Calculated properties

formula; symmetry; case; method; remark; result; experimental value
AlAsGaP; #25; -; DFT-PBEsol; -; calculated band gap 1.12 eV; -
AsNb2P; #7; -3% equibiaxial strain in (001); MACE-MPA-0 (machine-learned potential); -; "energy relative to the unstrained cell 37.56 meV/atom; mean in-plane stress, positive in tension -12.62 GPa"; -
InN7Sc6; #12; -; DFT-PBEsol; -; bulk modulus 208 GPa; -
O2Ti; #227; -; PET-OMAD-S (machine-learned potential); -; volume 24.1 Å³ per atom; O2Ti (P42/mnm): volume = 10.41 Å³/atom (diffraction)
Al2PAs; P3m1; -; r2SCAN+D3(BJ); -; hole mass (harmonic mean over directions) 0.366 m_e; -
Re2SSe3; P3m1; -; DFT-PBEsol; -; density of states within about 0.2 eV of the Fermi level 0.703 states/eV per atom; -
AgCrCs2F6; #164; -; PBE+U; -; "lattice constant a 6.428 Å; lattice constant c 6.147 Å"; -
HfSi4Ti2Zr; #6; uniaxial [001] strain of +3%; DFT-PBE; -; "lattice constant a 5.138 Å; lattice constant b 3.674 Å; lattice constant c 6.983 Å; density 6.019 g/cm³; mean distance to the nearest neighbour 2.541 Å; shortest distance from Hf to its first shell of neighbours 2.661 Å"; -
high quartz (O2Si); -; -3% equibiaxial strain in (0001); DFT-PBEsol; -; mean in-plane stress, positive in tension -4.169 GPa; -
B2NSb; #160; -; PET-OMat-S (machine-learned potential); -; energy of formation 0.75 eV per atom; -
cubic CaO3Zr; -; at a pressure of 2.5 GPa; DFT-PBEsol; -; bulk modulus 177 GPa; CaO3Zr (Pnma): bulk modulus = 154 GPa (high-pressure diffraction)
orthorhombic BaI2; -; -; HSE06@PBE; -; calculated band gap 4.19 eV; -
KLiO4S; #173; -; PBEsol+D3; -; volume 13.8 Å³ per atom; volume = 14.12 Å³/atom (diffraction)
O6Pb2TaTi; #123; -; DFT-PBEsol; doubtful; largest spin moment on one atom 0.001 μB; -
Mo3S3Te5W; #6; -0.8% equibiaxial strain in (001); DFT-PBEsol; -; hole mass (harmonic mean over directions) 1.989 m_e; -
HfNb2O8V; #65; uniaxial [001] strain of +0.8%; DFT-PBEsol; -; "spin polarisation near the Fermi level 63.63 %; largest spin moment on one atom 1.470 μB; energy relative to the unstrained cell 0.605 meV/atom; uniaxial stress, positive in tension 2.143 GPa"; -
Co3Ni3S4Sn4; #8; -0.8% equibiaxial strain in (001); DFT-PBEsol; -; "lattice constant a 9.142 Å; lattice constant b 5.281 Å; lattice constant c 9.331 Å; density 7.468 g/cm³; mean distance to the nearest neighbour 2.285 Å; shortest distance from Ni to its first shell of neighbours 2.139 Å"; -
rutile SnO2; P42/mnm; -; PET-OMAD-S (machine-learned potential); -; volume 12.2 Å³ per atom; volume = 11.91 Å³/atom (diffraction)
InGa2AlP4; Cm; -; PBE0@PBE; -; calculated smallest direct gap 2.453 eV; -
Cl3P; #173; -; rev-vdW-DF2; doubtful; mean electron mass 1.13 electron masses; -
Co3Rb2S4; #69; -; WC; -; calculated band gap 0.74 eV; -
SSeW; #187; -; PET-OMat-S (machine-learned potential); doubtful: it includes the strain energy of another functional's geometry; energy of formation -0.65 eV per atom; -
N8Si5Zr; #6; -1.5% equibiaxial strain in (010); HSE06@PBE; -; calculated band gap 4.18 eV; -
O6Pb2TiZr; #44; -; DFT-r2SCAN; -; "lattice constant a 5.754 Å; lattice constant b 8.062 Å; lattice constant c 5.835 Å; density 7.969 g/cm³"; -
Co2Fe3; #69; -1% equibiaxial strain in (100); DFT-PBEsol; -; "density of states within about 0.2 eV of the Fermi level 1.201 states/eV per atom; spin polarisation near the Fermi level -35.72 %; largest spin moment on one atom 2.377 μB; energy relative to the unstrained cell 1.667 meV/atom; mean in-plane stress, positive in tension -2.139 GPa"; -
NiPtRu2; #123; uniaxial [100] strain of +2.4%, laterally clamped; PET-OMat-S (machine-learned potential); -; "energy relative to the unstrained cell 8.807 meV/atom; uniaxial stress, positive in tension 8.409 GPa"; -
GeO6Sn3Zn2; #99; -; rev-vdW-DF2; doubtful; mean electron mass 0.99 electron masses; -
Br7ISr4; #8; -; DFT-r2SCAN; -; "density 3.643 g/cm³; mean distance to the nearest neighbour 3.071 Å; lattice constant a 13.93 Å; lattice constant b 9.354 Å; lattice constant c 9.922 Å; β of the conventional cell 133.0 °"; -
HfZr2N3; P21/m; -; DFT-PBE; -; "shortest distance from Zr to its first shell of neighbours 2.289 Å; longest distance from Zr to its first shell of neighbours 2.321 Å"; -
alpha-NiS; -; -; DFT-r2SCAN; without LO-TO splitting; top optical phonon 295 cm⁻¹; NiS (R3m): highest zone-centre phonon = 370 cm⁻¹ (Raman)
layered perovskite Sr2MoO4; I4/mmm; at 8 GPa; DFT-PBEsol; -; volume 13.2 Å³ per atom; -
Co2Fe3Pd; #123; fixed Fe3Co2Ni cell; revPBE; -; "density of states within about 0.2 eV of the Fermi level 0.961 states/eV per atom; spin polarisation near the Fermi level -70.90 %; largest spin moment on one atom 2.847 μB"; -